Computed values

1. BaCaOS (Cmcm, No. 63): MACE-MPA-0 (machine-learned potential) (remark: without LO-TO splitting) top zone-centre optical mode 546 cm⁻¹
2. ordered In<sub>0.5</sub>Al<sub>1.5</sub>O<sub>3</sub> (C2/m, No. 12): MACE-MPA-0 (machine-learned potential) (remark: without LO-TO splitting) top zone-centre optical mode 832 cm⁻¹
3. NiSi (Pmmn), +1.5% biaxial strain in the (001) plane: PET-OMat-S (machine-learned potential) (remark: without LO-TO splitting) top zone-centre optical mode 416 cm⁻¹ [observed: NiSi (Pnma): highest zone-centre phonon = 398 cm⁻¹ (film, Raman scattering at room temperature)]
4. K2BiSbS4 (C2/m): PBEsol (remark: without LO-TO splitting) top zone-centre optical mode 253 cm⁻¹
5. CdHg<sub>2</sub>Zn<sub>5</sub>Te<sub>8</sub> (Pm, No. 6): PET-OMat-S (machine-learned potential) (remark: without LO-TO splitting) top zone-centre optical mode 174 cm⁻¹
6. As<sub>4</sub>SSe<sub>3</sub>I<sub>4</sub> (Pm, No. 6): PET-MAD-S 1.6+D3(BJ) (machine-learned potential) (remark: without LO-TO splitting) top zone-centre optical mode 355 cm⁻¹
7. WS<sub>2</sub> (P6<sub>3</sub>/mmc, No. 194), (0001) biaxial strain, ε = +2.4%: PET-MAD-S 1.6+D3(BJ) (machine-learned potential) (remark: without LO-TO splitting) top zone-centre optical mode 426 cm⁻¹ [observed: unstrained WS2 (P63/mmc): highest zone-centre phonon = 438.3 cm⁻¹ (powder, 300 K, infrared reflectance)]
8. Heusler TiFe2Sn (Fm-3m), -0.8% biaxial strain in the (001) plane: PBEsol (remark: without LO-TO splitting) top zone-centre optical mode 280 cm⁻¹
9. cubic PbZrO<sub>3</sub>: PBE (remark: without LO-TO splitting) top zone-centre optical mode 517 cm⁻¹
10. Zn<sub>2</sub>NCl (P3m1, No. 156): PBE+D3(BJ) (remark: without LO-TO splitting) top zone-centre optical mode 586 cm⁻¹
11. GaYN2 (P-6m2): PET-OMat-S (machine-learned potential) (remark: without LO-TO splitting) top zone-centre optical mode 599 cm⁻¹
12. TaAs (I4<sub>1</sub>md, No. 109), (001) biaxial strain, ε = -0.8%: PBEsol (remark: without LO-TO splitting) top zone-centre optical mode 264 cm⁻¹ [observed: unstrained TaAs (non-centrosymmetric body-centred tetragonal, I41md): highest zone-centre phonon = 260.9 cm⁻¹ (single crystal, 300 K, polarized Raman scattering)]